DFT results

| crystal | space group | system | method | remark | result | experiment |
|---|---|---|---|---|---|---|
| TiS3 (titanium sulfide) | P21/m | germanium dopant on a sulfur site (site 2 of 3), 1/24 substitution | DSH | - | calculated largest E_g near the Fermi energy 0.560 eV | undoped TiS3 (P21/m): band gap = 1.3 eV |
| MnSeO4 | Pnma | nitrogen dopant on an oxygen site (2-fold site), 3.12% N-doped | DFT-HSE06 | not the ground state | calculated largest E_g near the Fermi energy 2.036 eV; calculated E_LUMO − E_HOMO 2.036 eV; total spin moment per cell 39 Bohr magnetons; largest local spin magnetic moment μ_spin 4.413 Bohr magnetons | - |
| Ca3Mn2O7 | Cmc21 | Cl substituting for O (site 3 of 4), 1 in 28 | DFT-PBEsol | not the ground state; doubtful: the moment doesn't fit the electron count, so bands are partly filled on this k-mesh | calculated largest E_g near the Fermi energy 0.480 eV; calculated E_LUMO − E_HOMO 0.000 eV | undoped Ca3Mn2O7 (Cmc21): band gap = 1.29 eV (polycrystal, 295 K, diffuse reflectance) |
| InSnTe (indium tin telluride) | - | sheet | DFT-HSE06 | - | calculated largest E_g near the Fermi energy 0.817 eV; calculated E_LUMO − E_HOMO 0.817 eV | - |
| Cs2HgClBr3 | Immm | neutral mercury interstitial, 35-atom supercell | DD-r²SCANH | - | calculated largest E_g near the Fermi energy 3.013 eV; calculated E_LUMO − E_HOMO 3.013 eV | - |
| Ga5Al3N7P | Cm | indium dopant on an aluminum site (site 2 of 3), 1/6 substitution | DFT-HSE06 | - | calculated largest E_g near the Fermi energy 0.793 eV; calculated E_LUMO − E_HOMO 0.793 eV | - |
| MgSb2P2O10 | P1 | - | N12-SX | - | calculated largest E_g near the Fermi energy 4.181 eV; calculated E_LUMO − E_HOMO 4.181 eV | - |
| CaAl2O4 | P21/m | - | DD-r²SCANH | - | calculated largest E_g near the Fermi energy 8.728 eV; calculated E_LUMO − E_HOMO 8.728 eV | - |
| ordered WSe0.5Te1.5 | - | sheet | DFT-HSE06 | - | calculated largest E_g near the Fermi energy 1.594 eV; calculated E_LUMO − E_HOMO 1.594 eV | - |
| Cd3Zn3STe5 | P1 | Al substituting for Zn (site 1 of 3), 1 in 6 | DFT (LDA) | - | calculated largest E_g near the Fermi energy 0.514 eV; calculated E_LUMO − E_HOMO 0.000 eV | - |
| Ga8TeSe5S2 | P3m1 | - | HSE06+D3(BJ) | - | calculated largest E_g near the Fermi energy 1.268 eV; calculated E_LUMO − E_HOMO 1.268 eV | - |
| Sr2ScRuO6 (strontium scandium ruthenium oxide) | R-3 | - | DFT-HSE06 | not the ground state | calculated largest E_g near the Fermi energy 1.954 eV; calculated E_LUMO − E_HOMO 1.954 eV; largest local spin magnetic moment μ_spin 1.861 Bohr magnetons | Sr2ScRuO6 (P21/c): ordered moment = 1.97 μB (for Ru, 3 K, neutron powder diffraction) |